* monoclinic Na3Fe2O6 (No. 5): DFT-r2SCAN ΔEf -1.6 eV/atom
* orthorhombic K2Sr2W3O12 (No. 21): DFT-r2SCAN magnetic moment per atom 0.0 Bohr magnetons per atom
* K6LaSb3 (C2/m): DFT-HSE06 calculated band-gap energy 1.5 eV
* orthorhombic Cs2AgTaS4 (No. 70): DFT-PBE V/N 34 Å3/atom [experimental value: volume = 32.40 Å³/atom (diffraction)]
* tetragonal LaBiO2Cl2 (No. 99): r2SCANh calculated band-gap energy 3.6 eV
* tetragonal Bi2ZnTiO6 (No. 99): r2SCAN with spin-orbit coupling spin splitting at the top of the valence band with the r2SCAN meta-GGA 0.000 meV, Rashba parameter at the VBM (r2SCAN) 0.04 eV Å, r²SCAN spin-splitting energy ΔE at the CBM 20 meV, Rashba parameter at the conduction band minimum (r2SCAN) 0.41 eV Å, proportion of conduction band edge spin polarization along one axis, r2SCAN meta-GGA 50 %
* Li2Mn2OTe2 (I4/mmm): DFT-r2SCAN ΔEf -1.2 eV/atom
* AgGaCl6 (P2/c): r2SCAN+rVV10 V/N 27 Å3/atom
* TaAu (P4/nmm): DFT-PBE ΔEf -0.1 eV/atom
* tetragonal OsPt4InSi (No. 123): DFT-r2SCAN bulk modulus B 235 GPa
* tetragonal Cs3CrF5 (No. 127): DFT-r2SCAN calculated band-gap energy 1.8 eV
* monoclinic BeC2N4H2 (No. 9): DFT-PBE magnetic moment per atom 0.0 Bohr magnetons per atom